{"formula": "Ga₂AlInAs₃Sb", "sg": "Cm", "xc": "HISS", "volume [Å³/atom]": 25.2}
{"formula": "WTiSn₂S₈", "sg": "C2/m", "xc": "r2SCAN", "density of states within about 0.4 eV of the Fermi level [states/eV per atom]": 0.392}
{"formula": "ordered Ga₀.₅Al₀.₅P", "sg": "R3m", "case": "-0.75% biaxial strain in the (0001) plane", "xc": "r2SCAN", "strain normal to the (0001) plane [%]": 0.349}
{"formula": "LaZr₂Ir₂", "sg": "I4/mmm", "case": "at 3 GPa", "xc": "r2SCAN", "calculated band gap [eV]": 0.00}
{"formula": "Li₂ThGeS₄", "sg": "P2/m", "xc": "r2SCAN", "calculated band gap [eV]": 1.49}
{"formula": "ordered AlAs₀.₆Sb₀.₄", "sg": "R3m", "xc": "HSE06", "mean electron mass [m_e]": 0.13}
{"formula": "MgHfIrGa", "sg": "F-43m", "xc": "PBEsol", "remark": "without LO-TO splitting", "top optical phonon [cm-1]": 283}
{"formula": "TiRuIrPt", "sg": "Pmmm", "xc": "PBEsol", "calculated band gap [eV]": 0.00}
{"formula": "Ca2ZnO3", "sg": "Immm", "xc": "DD-r2SCANH", "calculated smallest direct gap [eV]": 5.560}
{"formula": "RhAsSe", "sg": "P2₁3", "case": "+1.5% biaxial strain in the (111) plane", "xc": "PET-OMAD-S (machine-learned potential)", "energy relative to the unstrained cell [meV/atom]": 5.575, "mean in-plane stress, positive in tension [GPa]": 3.298}
{"formula": "Cd₆SSeTe₄", "sg": "P3m1", "xc": "r2SCAN", "remark": "without LO-TO splitting", "top optical phonon [cm-1]": 270}
{"formula": "Zr₂RuSi₂", "sg": "Immm", "case": "+1% uniaxial strain along [001]", "xc": "AM05", "volume [Å³/atom]": 16.5}
{"formula": "AlB2-type zirconium diboride", "sg": "P6/mmm", "xc": "HSE06", "density of states within about 0.4 eV of the Fermi level [states/eV per atom]": 0.093}
{"formula": "KNa₂LaI₆", "sg": "R3", "case": "+0.5% biaxial strain in the (0001) plane", "xc": "r2SCAN", "strain normal to the (0001) plane [%]": -0.515}
{"formula": "KNa₂BiBr₆", "sg": "R3", "xc": "MACE-MPA-0 (machine-learned potential)", "volume [Å³/atom]": 35.5}
{"formula": "CaMg₂Se₃", "sg": "Immm", "xc": "r2SCAN", "density [g/cm³]": 4.023, "mean distance to the nearest neighbour [Å]": 2.742, "lattice constant a [Å]": 3.959, "lattice constant b [Å]": 5.700, "lattice constant c [Å]": 11.91, "mean distance from the Se site to its 6 nearest neighbours [Å]": 2.821}
{"formula": "ordered SrSe₀.₈Te₀.₂", "sg": "Immm", "case": "+3.6% uniaxial strain along [001]", "xc": "r2SCAN", "lattice constant a [Å]": 4.427, "lattice constant b [Å]": 6.356, "lattice constant c [Å]": 23.31, "density [g/cm³]": 4.463, "mean distance to the nearest neighbour [Å]": 3.162, "shortest distance from Te to its first shell of neighbours [Å]": 3.178}
{"formula": "magnesite (magnesium carbonate)", "sg": "R3̄c", "case": "at 5 GPa", "experiment": "MgCO3 (R-3c) at ambient pressure: shear modulus 68 GPa (Voigt-Reuss-Hill average of ultrasonic constants), C11 259 GPa (ultrasonic); MgCO3 (magnesite, R-3c) at ambient pressure: Young's modulus 169.7 GPa, C12 75.6 GPa, C13 58.8 GPa", "xc": "PBEsol", "shear modulus (Hill average) [GPa]": 75.05, "Young's modulus (Hill average) [GPa]": 190.4, "elastic constant C11 [GPa]": 296.4, "elastic constant C12 [GPa]": 94.18, "elastic constant C13 [GPa]": 80.95}
{"formula": "LaRu₂Si₂N", "sg": "I4/mmm", "case": "-3% uniaxial strain along [110]", "xc": "HSE06", "remark": "without LO-TO splitting", "top optical phonon [cm-1]": 970}
{"formula": "cesium hexachloroantimonate (CsSbCl₆)", "sg": "R3̄", "xc": "PBEsol", "remark": "without LO-TO splitting", "top optical phonon [cm-1]": 319}
{"formula": "Ni₂Co₃Pd", "sg": "P6̄m2", "case": "-0.5% biaxial strain in the (11-20) plane", "xc": "r2SCAN", "density of states within about 0.2 eV of the Fermi level [states/eV per atom]": 0.935, "spin polarisation near the Fermi level [%]": -70.30, "largest spin moment on one atom [μB]": 2.034, "energy relative to the unstrained cell [meV/atom]": 0.556, "mean in-plane stress, positive in tension [GPa]": -1.615}
{"formula": "AgCuPS4", "sg": "I-4", "xc": "r2SCAN+rVV10", "volume [Å³/atom]": 21.1}
{"formula": "Mo₂SnN", "sg": "R3m", "xc": "OFR2", "volume [Å³/atom]": 14.6}
{"formula": "hexagonal tungsten disilicide", "case": "+1.6% uniaxial strain along [11-20]", "experiment": "unstrained WSi2 (I4/mmm): volume 13.48 Å³/atom (diffraction)", "xc": "PET-MAD-S 1.6 (machine-learned potential)", "volume [Å³/atom]": 13.4}